Computed values

carbon (space group R-3m, rhombohedral), ultrathin sheet, 3 layers | PBEsol | work function Φ: 4.6 eV; vs observed: C (graphene, P63/mmc): work function = 4.6 eV (monolayer)
ordered Hf0.4Zr0.6S2, arsenic replacing sulfur (As_S) (site 1 of 5) in a sheet, 5% As | PBE | work function Φ: 6.0 eV
TiSnS2Se2 (space group Pm), sheet, 2 layers | BLYP | work function Φ: 5.5 eV
CoAg (space group P-6m2, hexagonal), (11-20) facet, 8.1 Å film | PBE | work function Φ: 4.2 eV
ScSbSe2Te (space group R3m), sheet, 2 layers | PBE+D3(BJ) (remark: doubtful) | work function Φ: 6.0 eV
W2MoSi6 (space group Fmmm), (100) surface, 4.6 Å film | PBE | work function Φ: 4.6 eV
LiAg2 (space group P-3m1, trigonal), (0001) facet, 6.9 Å film | PBEsol | work function Φ: 4.2 eV
TaSnS2 (space group P6_3/mmc, hexagonal), (11-20) facet, 6.6 Å film | PBEsol | work function Φ: 4.2 eV
TiTa2Nb2N5 (space group C2/m, monoclinic), (100) facet, 6.9 Å film | PBE | work function Φ: 3.3 eV
B2 iron rhodium (space group Pm-3m, cubic), (110) facet, 8.4 Å film | RPBE | work function Φ: 4.4 eV
D022 VNi3 (space group I4/mmm, tetragonal), (100) facet, 8.7 Å film | PBEsol | work function Φ: 4.8 eV
rutile-type molybdenum dioxide, (001) facet, 6.7 Å film | r²SCAN | work function Φ: 3.8 eV; vs observed: MoO2 (P21/c): work function = 5.9 eV (photoemission spectroscopy)
NiW, (110) film, about 9 Å thick, with Pt for the outermost W | LDA | work function Φ: 5.3 eV
ordered Hf0.5Ti0.5N (space group C2/m, monoclinic), (010) facet, 7.7 Å film | PBE | work function Φ: 3.3 eV
Cd2AsBr (space group R3m, rhombohedral), ultrathin sheet, 3 layers | PBE+D3(BJ) (remark: doubtful) | work function Φ: 4.6 eV
ordered Ga0.8Al0.2P (space group I-4, tetragonal), (100) facet, 4.4 Å film | PBE+D3 | work function Φ: 4.2 eV
TiP-type hafnium phosphide, (11-20) facet, 9.1 Å film | r2SCAN+D3(BJ) | work function Φ: 3.9 eV
VNbO4 (space group I-4m2, tetragonal), (100) facet, 3.9 Å film | PBE | work function Φ: 4.5 eV
LiNiCdIn (space group F-43m), (110) surface, 6.8 Å film | PBE | work function Φ: 4.0 eV
arsenolamprite (arsenic), ultrathin sheet, 5 layers | r²SCAN | work function Φ: 4.2 eV; vs observed: As (R-3m): work function = 4.72 eV (photoelectric)
VSi2, (0001) film, about 11 Å thick | LDA (remark: doubtful) | work function Φ: 4.4 eV
lithium metal, slab model of the (0001) surface, about 10 Å thick | PBE | work function Φ: 3.6 eV
BaMnAu2 (space group P4/mmm), (110) surface, 9.7 Å film | PBEsol | work function Φ: 2.7 eV
MnWSi2 (space group Amm2), (010) surface, 4.5 Å film | PBEsol (remark: doubtful) | work function Φ: 4.4 eV
Zr2NiZnGe2 (space group Immm, orthorhombic), (010) facet, 5.7 Å film | PBEsol | work function Φ: 4.2 eV
Ru2Rh (space group C2/c, monoclinic), (001) facet, 4.2 Å film | r²SCAN | work function Φ: 5.1 eV
Co2HfSi2 (space group I4/mmm, tetragonal), (100) facet, 7.4 Å film | r²SCAN | work function Φ: 4.6 eV
CoNiSi2 (space group Pmn2_1, orthorhombic), (010) facet, 15.6 Å film | LDA | work function Φ: 5.0 eV
LuOs2Si2 (space group I4/mmm), (100) surface, 4.1 Å film | PBE | work function Φ: 4.5 eV
vulcanite (CuTe) (space group Pmmn), sheet, 2 layers | PBE+D3 | work function Φ: 4.4 eV
rutile iridium oxide, (100) facet, 4.5 Å film | PBE | work function Φ: 6.1 eV
CoNi2Al3 (space group P-3m1, trigonal), (10-10) facet, 14.0 Å film | PBE | work function Φ: 4.4 eV